First-principles data

At the DSH level, trigonal NaCuCdS$_2$ in #156 (under 1.5 GPa pressure) shows a calculated band gap of 2.0 eV.
According to HISS+SOC, orthorhombic Hf$_2$ZnAl in #38 has a calculated band gap of 0.0 eV.
At the r2SCAN meta-GGA level, monoclinic Na$_6$AsPS$_8$ in #6 (under uniaxial strain of -1% in the [001] direction) shows a calculated band gap of 2.6 eV.
According to rev-vdW-DF2, cubic TiGe in #198 has a calculated band gap of 0.0 eV.
At the DFT (PBEsol) level, hexagonal In$_5$C$_3$N in #186 (biaxial ε$_∥$ = +0.75%, (10$\bar{1}$0) plane) shows a calculated band gap of 0.0 eV.
According to EV93, Ta2VO6 in P42/mnm (+3% biaxial strain in the (001) plane, other dimensions held) (remark: not the ground state) has a calculated band gap of 0.3 eV.
At the PBEsol+DMFT level, orthorhombic Mn$_5$Ni$_6$Al in #71 shows a calculated band gap of 0.0 eV.
According to DD-r2SCANH, triclinic C$_7$H$_5$NO$_5$ in #2 (biaxial ε$_∥$ = -1.6%, (100) plane) has a calculated band gap of 5.1 eV.
At the HSE06 hybrid DFT level, monoclinic LiLu$_2$NbO$_6$ in #14 shows a calculated band gap of 5.2 eV.
At the HSE06 hybrid DFT level, orthorhombic Hf$_3$Ga$_5$ in #47 shows a calculated band gap of 0.0 eV.
According to SCAN, trigonal TiZrTaSe$_6$ in #156 (biaxial ε$_∥$ = +3%, (0001) plane) has a calculated band gap of 0.0 eV.
According to r2SCAN0, orthorhombic ordered MgSe$_{0.125}$Te$_{0.875}$ in #25 (under uniaxial strain of +4.5% in the [010] direction) has a calculated band gap of 3.9 eV.
According to r2SCAN+D3(BJ), trigonal ordered MoS$_{0.5}$Se$_{1.5}$ in #156 (biaxial ε$_∥$ = -3%, (0001) plane) has a calculated band gap of 1.0 eV.
At the HSEsol level, rhombohedral TlBiF$_6$ in #148 shows a calculated band gap of 2.8 eV.
According to HSE12, orthorhombic MnFe$_8$Pt$_2$Ni in #25 has a calculated band gap of 0.0 eV.
According to DFT-LDA, tetragonal Au$_2$CdGeTe$_4$ in #121 has a calculated band gap of 0.0 eV.
According to r2SCAN+SOC, cubic UCo$_4$Sn in #216 (under uniaxial strain of +0.5% in the [111] direction) has a calculated band gap of 0.0 eV.
At the rev-vdW-DF2 level, CePt4In in F-43m (-1% biaxial strain in the (001) plane) shows a calculated band gap of 0.0 eV. In the lab, unstrained CePt4In (cubic, F-43m) shows a band gap of 0 eV (a metal, no gap).
According to HSE06 hybrid DFT, orthorhombic NbB in #62 has a calculated band gap of 0.0 eV. Experiment gives NbB (Cmcm) a band gap of 0 eV (a metal, no gap).
According to HSE06+D3, triclinic SeS in #1 (biaxial ε$_∥$ = +3%, (001) plane) has a calculated band gap of 2.8 eV.
At the r2SCANh level, cubic Ba$_2$TlSbO$_6$ in #225 (ε$_{biax}$ = -4.5% in the (001) plane, all other strains zero) shows a calculated band gap of 1.8 eV.
According to OFR2, tetragonal TaAu in #123 has a calculated band gap of 0.0 eV.
At the DFT (PBEsol) level, rhombohedral In$_3$Ga$_4$P$_3$Sb$_4$ in #160 (under 6 GPa pressure) shows a calculated band gap of 0.0 eV.
At the HSEsol level, tetragonal CsSrBi in #129 shows a calculated band gap of 1.2 eV.
At the HSE06 hybrid DFT level, InB3N2P2 in Pm shows a calculated band gap of 0.0 eV.
At the r2SCAN meta-GGA level, HfN in P63/mmc (-2.25% uniaxial strain along [0001]) shows a calculated band gap of 0.0 eV. In the lab, unstrained HfN (Fm-3m) shows a band gap of 0 eV (a metal, no gap).
At the r2SCAN+rVV10 level, rock-salt GeSe in Fm-3m (at 2 GPa) shows a calculated band gap of 0.0 eV. As measured, GeSe (Pnma) at ambient pressure has a band gap of 1.0 eV (single crystal, optical absorption).
At the optB88-vdW level, C3H6N6O5 in P21/c (at 6 GPa) shows a calculated band gap of 1.8 eV.
At the DFT (PBEsol) level, rock-salt VN in Fm-3m shows a calculated band gap of 0.0 eV. When it is measured, the band gap is 0 eV (NaCl type, a metal, no gap).
According to DD-RSH-CAM, monoclinic K$_2$CdCl$_4$ in #12 has a calculated band gap of 7.0 eV.
According to HSE06 hybrid DFT, trigonal MgPb$_3$Sn$_2$S$_6$ in #156 (biaxial ε$_∥$ = -1%, (0001) plane) (remark: doubtful: the gap is so narrow that the bands may be crossed or inverted) has a calculated band gap of 0.1 eV.
At the r2SCAN+rVV10 level, monoclinic C$_2$H$_4$N$_4$ in #14 (under 1.5 GPa pressure) shows a calculated band gap of 5.2 eV.